First-principles data

| Crystal | Symmetry | Case | measured | Theory | Calculated Eg [eV] |
|---|---|---|---|---|---|
| Hf1 Se8 Ti2 Zr1 | - | 2D form | - | SCAN | 0.18 |
| Ni1 Pd3 Sb8 | R-3, no. 148 | (0001) facet, d_slab = 7.4 Å | - | HSE06 | 0.00 |
| ZnCdSb2Te4Cl2 | C2/m | - | - | r²SCAN | 1.07 |
| N3 V1 Zr2 | Immm, no. 71 | (010) facet, d_slab = 8.9 Å | - | LDA | 0.00 |
| HfSiC2 | Pmc21 | (010) surface, 18.6 Å film | - | GW (G₀W₀@r2SCAN) | 0.98 |
| ordered Hg0.5Zn0.5S | - | film with its surfaces parallel to the (110) planes, thickness: approx. 8 Å, indexing: ordered cell | - | N12-SX | 2.52 |
| ScFeAl2 | P4/mmm | (110) surface, 4.1 Å film | - | HSE06 | 0.00 |
| Ag4 Cu1 | Pmmm, no. 47 | - | - | HSE06 | 0.00 |
| Ca1 La2 Pt2 | P4/mbm, no. 127 | (100) facet, d_slab = 11.9 Å | - | TASK | 0.00 |
| Pb4SnSSe4 | C2/m | (010) surface, 8.5 Å film | - | GGA-PBEsol | 0.79 |
| Si4 Ti3 W1 | Pmmm, no. 47 | - | - | r²SCAN | 0.00 |
| SrSnO3 (strontium stannate) | R-3c, no. 167 | (11-20) facet, d_slab = 11.5 Å | bulk SrSnO3 (Pnma): band gap = 4.1 eV | HISS | 3.82 |